crystal, space group, system, observed, functional, volume [Å³ per atom]
ordered AlSb₀.₂₅As₀.₇₅, "Amm2, #38", -, -, DFT (PBEsol), 24
SmOs₃Pb₂, "P6/mmm, #191", pressure: 3 GPa, -, DFT (PBEsol), 20
ordered Ge₀.₁₂₅Si₀.₈₇₅, "P4̄3m, #215", -, -, SCAN, 20
W₂TeO₉, "Cmmm, #65", -, -, PET-OMAD-S (machine-learned potential), 15
Sr₂LaTaO₆, "P4/mmm, #123", -, -, CHGNet 0.3.0 (machine-learned potential), 16
Ta₂WCN₂, "Pm, #6", +1.2% [001] uniaxial strain, -, r2SCAN meta-GGA, 11
Si₈C₇Ge, "Pm, #6", -1.2% [001] uniaxial strain, -, DFT (PBE), 12
NiSi2, Fm-3m, -, volume = 13.17 Å³/atom (diffraction), GFN1-xTB (tight binding), 15
AuIn₂, "P3̄m1, #164", -, AuIn2 (Fm-3m): volume = 22.91 Å³/atom (diffraction), DFT (PBE), 24
InBN₂, "P4̄m2, #115", -, -, DFT (PBE), 10
SrMgS2, P4/mmm, -, -, DFT (PBEsol), 23
MnZnHf2O6, R3, -, -, PET-OMat-S (machine-learned potential), 12
Ru₃Si, "Fm3̄m, #225", -, -, DFT (PBEsol), 13
ordered In₀.₇₅Ga₀.₂₅N, "P3m1, #156", -, -, GFN1-xTB (tight binding), 16
SrMg, "Pm3̄m, #221", -, -, PET-MAD-S 1.6 (machine-learned potential), 37
cubic indium(III) nitride, -, -, InN (P63mc): volume = 15.39 Å³/atom (diffraction), PET-OMat-S (machine-learned potential), 16